Computed values

SrAuSi (P-6m2), Sn substituting for Si, 1 in 8
functional: HSE12s
density of states within about 0.4 eV of the Fermi level: 0.459 states/eV per atom

Hf2TeSe5 (Pm)
functional: optB86b-vdW
density of states within about 0.4 eV of the Fermi level: 0.218 states/eV per atom

ZnCa<sub>4</sub>O<sub>5</sub> (No. 79), (100) surface plane, d<sub>slab</sub> = 11.0 Å
functional: r²SCAN+rVV10
surface energy: 1.20 J/m2

TiWC<sub>2</sub> (No. 25), zirconium on the titanium site, on 1 of 8 sublattice sites
functional: HSE12s
remark: doubtful: the cell isn't fully relaxed
density of states within about 0.4 eV of the Fermi level: 0.474 states/eV per atom

CdNa<sub>2</sub>Br<sub>3</sub>Cl (No. 38)
functional: PET-OMAD-S (machine-learned potential)
volume: 28.3 Å³/atom

AgBa<sub>2</sub>LiP<sub>2</sub> (No. 187)
functional: WC
mean electron effective mass: 0.44 m_e

alpha-SnF<sub>2</sub>, germanium on the tin site (3-fold site), with 6.25% germanium
functional: RS-DDH
remark: doubtful: the k-mesh, or the interpolation on it, may be too coarse
calculated widest gap near the Fermi level: 5.219 eV
calculated gap between filled and empty levels: 5.219 eV

Al<sub>2</sub>CuSe<sub>3</sub>I (No. 8), (010) surface plane, d<sub>slab</sub> = 3.9 Å
functional: rev-vdW-DF2
remark: doubtful: it includes the strain energy of another functional's geometry
surface energy: 0.44 J/m2

Ga5Al2As2Sb5 (P1), Bi substituting for Sb (site 1 of 5), 1 in 10
functional: HISS
calculated widest gap near the Fermi level: 0.947 eV
calculated gap between filled and empty levels: 0.947 eV

PbO<sub>2</sub> (No. 58)
functional: PBEsol
remark: doubtful: the gap is so narrow that the bands may be crossed or inverted
calculated band gap: 0.06 eV
measured: PbO2 (β, P42/mnm): optical gap = 1.7 eV

Pb<sub>8</sub>Se<sub>5</sub>Te<sub>3</sub> (No. 12), sulfur on the tellurium site (site 1 of 2), on 1 of 9 sublattice sites
functional: r²SCAN
lattice constant a: 7.704 Å
lattice constant b: 4.445 Å
lattice constant c: 29.14 Å
mean distance from the doped site to its 6 nearest neighbours: 3.063 Å
change in volume per atom: -1.051 %

L12 YPd3 (Pm-3m)
functional: MEAM (force field)
volume: 17.4 Å³/atom
measured: volume = 16.74 Å³/atom (diffraction)